Calculated properties

At the mBEEF level, copper germanide (100) (I4/mmm, no. 139) (14.7 Å film) (remark: doubtful: it includes the strain energy of another functional's geometry) shows a surface energy σ of 1.2 J/m2.
At the DFT-LDA level, the (100) surface of gamma-TeO2 (P212121) (10.7 Å film) shows a calculated direct band gap of 2.781 eV. In the lab, bulk TeO2 (alpha-TeO2 (paratellurite), P41212) shows a smallest direct gap of 3.79 eV (powder, diffuse reflectance spectroscopy).